Computed values

| Crystal | Space group | System | expt. | Functional | Result |
|---|---|---|---|---|---|
| MnPa2O6 | C2/c | - | - | PBE+U | calculated smallest direct gap 2.46 eV |
| FeBaO₂ | #15 | - | - | r²SCAN+U | average volume per atom 16.6 Å³ per atom |
| BaCo2(PO4)2 | R-3 | - | - | r²SCAN | calculated energy band gap 1.65 eV |
| TiLaF₇ | #59 | - | - | HSE06 | calculated energy band gap 6.13 eV |
| SrNa₂P₂ | #139 | - | - | HSE06 | calculated energy band gap 0.28 eV |
| La3TlAs | P63/mmc | - | - | r²SCAN | net magnetic moment μ 0.15 μB/atom |
| KNa2MnF6 | P-1 | - | - | r²SCAN+U | crystallographic density Dx 3.12 g/cm3; E_hull (compound itself excluded from the hull) 13 meV/atom |
| Co₂TeO₆ | #12 | - | - | r²SCAN+U+rVV10 | crystallographic density Dx 6.04 g/cm3 |
| Bi₆CuMn₆ | #189 | - | - | r²SCAN | enthalpy of formation 0.02 eV/atom |
| Al₃Ga₂Li₅O₁₀ | #160 | - | - | HSE06 | calculated smallest direct gap 6.69 eV |
| In₄Mg₃Tm | #65 | - | - | a learned potential, which relaxed it where DFT didn't | relaxed volume (MLIP only) 22.98 Å³ per atom; formation energy from geometry optimization with a machine learning interatomic potential alone -0.217 eV/atom; energy above hull after MLIP-only relaxation 68 meV/atom |
| Mn₄Ca₅O₁₀ | #5 | - | - | r²SCAN+U | calculated smallest direct gap 1.25 eV |
| Rh8IrAg3Zn12 | I4/mmm | - | - | PBEsol | net magnetic moment μ 0.00 μB/atom |
| Sr2TaO3(BO3) | Cmcm | - | - | r²SCAN | enthalpy of formation -3.08 eV/atom |
| Os₂OCl₈ | #2 | - | - | HSE06+D3 | net magnetic moment μ 0.00 μB/atom |
| NbMnSi | P-62m | - | - | PBE | crystallographic density Dx 6.97 g/cm3; E_hull (compound itself excluded from the hull) 16 meV/atom; cohesive energy of the solid 5.73 eV/atom; DOS at EF 0.58 per eV per atom |
| cadmium germanium nitride | #33 | - | - | r²SCAN | bulk modulus B 162 GPa |
| PtOsLaP₂ | #129 | - | - | r²SCAN | net magnetic moment μ 0.00 μB/atom |
| TlRbTe₂ | #119 | - | - | r²SCAN | enthalpy of formation -0.63 eV/atom |
| SnBa₂Br₆ | #164 | - | - | r²SCAN+rVV10 | enthalpy of formation -1.83 eV/atom |
| Fe₂F₅ | #15 | - | - | r²SCAN+U+rVV10 | calculated energy band gap 1.47 eV |
| NbNiBa₂O₆ | #166 | - | - | r²SCAN | enthalpy of formation -2.69 eV/atom |
| HgKCs₃Se₃ | #159 | - | - | r²SCAN+rVV10 | E_hull (compound itself excluded from the hull) 37 meV/atom |
| ullmannite-type IrBiTe | - | - | IrBiTe (mayingite, Pa-3): density 12.77 g/cm³ (from X-ray cell) | r²SCAN+rVV10 | crystallographic density Dx 12.56 g/cm3; E_hull (compound itself excluded from the hull) -96 meV/atom; cohesive energy of the solid 4.51 eV/atom |
| perovskite yttrium orthoferrite | - | transition: Néel | Néel temperature 650 K (orthorhombic perovskite, polycrystal, neutron diffraction) | r²SCAN linear response, Monte Carlo | AFM transition temperature T_N from linear-response Jij 609 K |
| CrVO4-type InPO4 | Cmcm | - | band gap 4.5 eV (orthorhombic) | HSE06 | calculated energy band gap 4.53 eV |
| Fe₂Cs₃Cl₉ | #194 | - | volume 28.79 Å³/atom (diffraction) | r²SCAN+U+rVV10 | average volume per atom 28.3 Å³ per atom |
| CdBiSe₂Br | #62 | - | - | r²SCAN+rVV10 | enthalpy of formation -0.69 eV/atom |
| CsB₂O₃F | #143 | - | - | HSE06 | enthalpy of formation -2.60 eV/atom |
| TaGaAl2 | I4/mmm | - | - | r²SCAN | average volume per atom 15.6 Å³ per atom |
| HfNI | R-3m | - | - | r²SCAN+rVV10 | enthalpy of formation -1.64 eV/atom |
| CuScO3 | R-3 | - | - | r²SCAN | average volume per atom 10.6 Å³ per atom |